{"formula": "ordered CuGa₀.₅Al₀.₅O₂", "sg": "P-3m1", "case": "(11-20) surface plane, 4.4 Å thick layer", "xc": "PBE", "calculated band gap [eV]": 0.78, "experimental value": "bulk CuGa0.5Al0.5O2 (alloy, R-3m): band gap = 2.84 eV (optical absorption)"}
{"formula": "L12 Fe₃Ni", "xc": "PW91", "magnetization M [μB/atom]": 2.01}
{"formula": "Ge6SnSi", "sg": "Pm", "xc": "r²SCANh", "calculated band gap [eV]": 0.19}
{"formula": "Ca₃Au", "sg": "Pnma", "case": "(010) surface plane, 4.9 Å thick layer", "xc": "PBEsol", "E_vac − EF [eV]": 2.56}
{"formula": "ordered Na₀.₅Li₀.₅NbBr₆", "sg": "Pc", "case": "free-standing 2D crystal, 2L", "xc": "PBE+D3(BJ)", "remark": "doubtful", "conduction-band effective mass [m0]": 1.72}
{"formula": "ordered GaP₀.₄As₀.₆", "sg": "Imm2", "case": "(100) surface plane, 5.9 Å thick layer", "xc": "HSE06@PBE", "E_vac − E_VBM [eV]": 5.58}
{"formula": "In3P2As", "sg": "P3m1", "case": "Si substituting for P (site 2 of 2), 1 in 8", "xc": "LDA", "remark": "doubtful", "total magnetization of the cell [μ_B]": 0.000, "maximum spin magnetic moment on a single atom [μ_B]": 0.000}
{"formula": "SnS", "case": "free-standing 2D crystal", "xc": "r²SCAN+rVV10", "E_vac − E_VBM [eV]": 4.66}